Calculated properties

PET-OMat-S (machine-learned potential) gives Ca$_{4}$N$_{4}$Ti [P-1, no. 2] (remark: without LO-TO splitting) a top zone-centre optical mode of 682 1/cm.

GGA-PBEsol gives ZnSnF6 [Fm-3m] (remark: without LO-TO splitting) a top zone-centre optical mode of 632 1/cm.

DFT-LDA gives LiZnP [F-43m] (remark: without LO-TO splitting) a top zone-centre optical mode of 390 1/cm. When it is measured, the highest zone-centre phonon is 363 cm⁻¹ (Raman scattering).

PET-OMat-S (machine-learned potential) gives ordered Mg$_{0.25}$Cd$_{0.75}$Te [Pmm2, no. 25] (sheared by +2.4% between the [001] and [010] axes) (remark: without LO-TO splitting) a top zone-centre optical mode of 242 1/cm.

PBEsol+SOC predicts that AsBaH [P2$_{1}$/m, no. 11] (remark: without LO-TO splitting) has a top zone-centre optical mode of 1867 1/cm.

GGA-PBEsol gives Al$_{2}$Co$_{2}$Ni [R3m, no. 160] (remark: without LO-TO splitting) a top zone-centre optical mode of 401 1/cm.

GGA-PBEsol predicts that AuCuLa$_{2}$ [Amm2, no. 38] (remark: without LO-TO splitting) has a top zone-centre optical mode of 125 1/cm.

PET-OMat-S (machine-learned potential) gives AlHf$_{2}$ [I4/mcm, no. 140] (lattice fixed to that of Hf$_{2}$Si) (remark: without LO-TO splitting) a top zone-centre optical mode of 429 1/cm.

MACE-MPA-0 (machine-learned potential) gives Mg3PtAu2 [P4/mmm] (remark: without LO-TO splitting) a top zone-centre optical mode of 263 1/cm.

r²SCAN gives HIIn [Immm, no. 71] (remark: doubtful: it relaxed to a cell whose proportions differ from the given one's by over 8%; without LO-TO splitting) a top zone-centre optical mode of 4370 1/cm.

GGA-PBEsol predicts that Bi$_{2}$CdK$_{2}$Sn [P3m1, no. 156] (remark: without LO-TO splitting) has a top zone-centre optical mode of 148 1/cm.

GGA-PBEsol predicts that CaMg$_{2}$O$_{8}$P$_{2}$ [P-3, no. 147] (remark: without LO-TO splitting) has a top zone-centre optical mode of 1166 1/cm.

GGA-PBEsol gives ordered Mg$_{0.5}$Cd$_{0.5}$Cu$_{2}$O$_{3}$ [Pmm2, no. 25] (remark: without LO-TO splitting) a top zone-centre optical mode of 566 1/cm.

GGA-PBEsol gives Ba2N2H [C2/c] (+1% biaxial strain in the (001) plane) (remark: without LO-TO splitting) a top zone-centre optical mode of 1330 1/cm.

MACE-MPA-0 (machine-learned potential) gives GaLi$_{2}$Mg$_{2}$O$_{6}$Tl [C2, no. 5] (remark: without LO-TO splitting) a top zone-centre optical mode of 562 1/cm.

GGA-PBEsol gives 4H-CSi [P6$_{3}$mc, no. 186] (under 7.5 GPa) (remark: without LO-TO splitting) a top zone-centre optical mode of 942 1/cm. In experiments on CSi (3C (zinc blende), F-43m) at ambient pressure, the highest zone-centre phonon is 797.5 cm⁻¹ (292 K, FTIR reflectance).

r²SCAN predicts that ordered Mg$_{0.4}$Hg$_{0.2}$Zn$_{0.4}$S [R3m, no. 160] (remark: without LO-TO splitting) has a top zone-centre optical mode of 405 1/cm.

PET-OMAD-S (machine-learned potential) predicts that Cu$_{3}$Pt [Pmmm, no. 47] (remark: without LO-TO splitting) has a top zone-centre optical mode of 234 1/cm.

r²SCAN gives Ca$_{3}$O$_{6}$Se [R-3, no. 148] (remark: without LO-TO splitting) a top zone-centre optical mode of 738 1/cm.

r²SCAN predicts that ordered Cs$_{1.5}$Rb$_{0.5}$S [P-4m2, no. 115] (under 1 GPa) (remark: without LO-TO splitting) has a top zone-centre optical mode of 189 1/cm.

GGA-PBEsol gives ordered Ge$_{0.125}$Si$_{0.875}$ [Amm2, no. 38] (remark: without LO-TO splitting) a top zone-centre optical mode of 500 1/cm.

r²SCAN gives MoN$_{2}$Zn [P6$_{3}$mc, no. 186] (remark: without LO-TO splitting) a top zone-centre optical mode of 870 1/cm.

r²SCAN gives CGeSn$_{8}$ [R3m, no. 160] (remark: without LO-TO splitting) a top zone-centre optical mode of 524 1/cm.

r²SCAN predicts that AlAuS$_{2}$ [P2/c, no. 13] (+1.5% strain applied along the [001] axis) (remark: without LO-TO splitting) has a top zone-centre optical mode of 434 1/cm.

SevenNet-0 (machine-learned potential) gives In$_{2}$Mg [Cmmm, no. 65] (remark: without LO-TO splitting) a top zone-centre optical mode of 151 1/cm.

GGA-PBEsol gives MgCd2S3 [P-3m1] (+4.5% biaxial strain in the (0001) plane, other dimensions held) (remark: without LO-TO splitting) a top zone-centre optical mode of 277 1/cm.

GGA-PBEsol predicts that Ti2AlN [P63/mmc] (+1% uniaxial strain along [1-100]) (remark: without LO-TO splitting) has a top zone-centre optical mode of 618 1/cm.

Stillinger-Weber (force field) gives ordered HgSe$_{0.75}$S$_{0.25}$ [Amm2, no. 38] (under 4 GPa) (remark: without LO-TO splitting) a top zone-centre optical mode of 365 1/cm.

BEEF-vdW gives CoSi$_{2}$WZr [I-4m2, no. 119] (remark: without LO-TO splitting) a top zone-centre optical mode of 507 1/cm.

r²SCAN predicts that TaCr2 [Fd-3m] (remark: without LO-TO splitting) has a top zone-centre optical mode of 416 1/cm.

HSE gives NiSi [Pmmn, no. 59] (sheared by +1.5% between the [010] and [100] axes) (remark: without LO-TO splitting) a top zone-centre optical mode of 420 1/cm. Measurements on NiSi (Pnma) find a highest zone-centre phonon of 398 cm⁻¹ (film, Raman scattering at room temperature).

rVV10 gives HfS$_{3}$Se$_{7}$Sn$_{4}$ [P3m1, no. 156] (remark: without LO-TO splitting) a top zone-centre optical mode of 297 1/cm.